Computed values

Compound; Space group; System; Theory; Remark; Result; experiment
BN; P-6m2; sheet, 2 layers; r2SCAN+rVV10; doubtful; E_vac − E_VBM 6.1 eV; -
tetragonal IrRuSi2; P4/mmm; In_Ir defect, substitution level 1/8; r2SCAN; doubtful: the cell's symmetry or starting geometry may have kept it from a lower structure; "⟨dNN⟩ (dopant site, 14-fold coordination) 2.840 Å; atomic volume change ΔΩ/Ω0 2.570 %"; -
2H-TaS2; -; -; SCAN; -; electronic density of states near the Fermi level (within about 0.2 eV) 0.723 states/eV per atom; -
rhombohedral TiMg2SiO6; R3; Mg_Ti^{0} defect, 40-atom supercell; mBJ; -; "total magnetic moment per cell 2 μ_B; max. atomic spin moment ms 0.443 μ_B"; -
rhombohedral NiS2O8; R3; Cl_O defect (site 4 of 8), substitution level 1/24; PBEsol; -; substitutional energy 0.5 eV; -
monoclinic Al2Ga3AsSb4; Cm; -; r2SCAN; -; Al–neighbour distance averaged over the 4 closest atoms 2.629 Å; -
β-CsCl (0 0 1) surface; -; t_film = 10.6 Å; CHGNet 0.3.0 (machine-learned potential); -; surface energy σ 0.1 J m⁻²; -
wurtzite InAs; -; As_In^{0} defect, 36-atom supercell at -3% equibiaxial strain parallel to (0001), In-rich growth conditions; PW91; doubtful: it includes the strain energy of another functional's geometry; formation energy E_f 1.9 eV; -
FeB-type LaSi; Pnma; V_Si^{0} defect, Si-rich environment, 32 atoms per supercell; PBEsol; -; formation energy E_f 2.3 eV; -
In4SbPAs2; Pm; -; RPBE; doubtful: it includes the strain energy of another functional's geometry; energy relative to the composition-weighted average of In2PAs and In2SbAs in their R3m forms 14.11 meV atom⁻¹; -
wurtzite InSb; -; -; PBE; -; V/N 36 Å3/atom; InSb (F-43m): volume = 33.98 Å³/atom (diffraction)
LaSnPb2; P4/mmm; -; MACE-MPA-0 (machine-learned potential); -; heat of formation -0.5 eV per atom; -
WC-type MoN (11-20) surface; P-6m2; t_film = 5.7 Å; LDA; doubtful: it includes the strain energy of another functional's geometry; surface energy σ 2.4 J m⁻²; -
orthorhombic ordered W0.5Mo0.5S2; Pmmn; sheet, 2L; PBE; doubtful; me* 0.82 m_e; -
monoclinic ZnMg2O3; P2/m; Li_Zn defect, substitution level 1/8; AM05; doubtful: the moment doesn't fit the electron count, so bands are partly filled on this k-mesh; "computed maximum gap around the Fermi energy 3.069 eV; computed occupied-unoccupied gap 0.000 eV"; -
Pb2SeTe; R-3m; -; PBEsol; -; "unit cell dimension a 4.435 Å; lattice constant c 21.69 Å; ρ 8.373 g/cm3; average distance from each atom to its closest neighbor 3.101 Å; Se–neighbour distance averaged over the 6 closest atoms 3.066 Å"; -
TiO2-II (0 0 1) surface; Pbcn; t_film = 4.9 Å; PBEsol; -; electron affinity χ 4.5 eV; TiO2 (rutile, P42/mnm): electron affinity = 4 eV (single crystal, vacuum-reduced n-type, derived using Au work function 4.9 eV, Au Schottky barrier height)
monoclinic AlGaO3; C2/m; -; SCAN; -; computed Eg (direct) 4.111 eV; AlGaO3 (alloy, R-3c): band gap = 6.45 eV (film, XPS energy-loss onset)
monoclinic Ge4S2TeSe; Pc; -; revPBE; -; me* 0.31 m_e; -
Ru2CuAl; Pmn21; -; PBEsol; -; heat of formation -0.1 eV per atom; -
hexagonal V3Ta2Si (10-10) surface; P63/mmc; t_film = 4.2 Å; PBEsol; -; "average distance from each atom to its closest neighbor 2.451 Å; height difference between the highest and lowest nuclei in the film 2.864 Å; minimum atomic pair distance r_min 2.136 Å"; -
trigonal TiS2; P-3m1; sheet, number of layers: 1; PBE+D3(BJ); -; energy of cleavage 0.5 J m⁻²; -
monoclinic Al6P4SbAs (0 1 0) surface; Cm; t_film = 17.9 Å; LDA; -; E_vac − E_VBM 5.1 eV; -
4H-SnS2; P63mc; sheet, 3 layers; HSE06@PBE; -; computed Eg (direct) 2.373 eV; bulk SnS2 (CdI2 type, P-3m1): smallest direct gap = 2.88 eV (single crystal, forbidden direct transitions, optical absorption)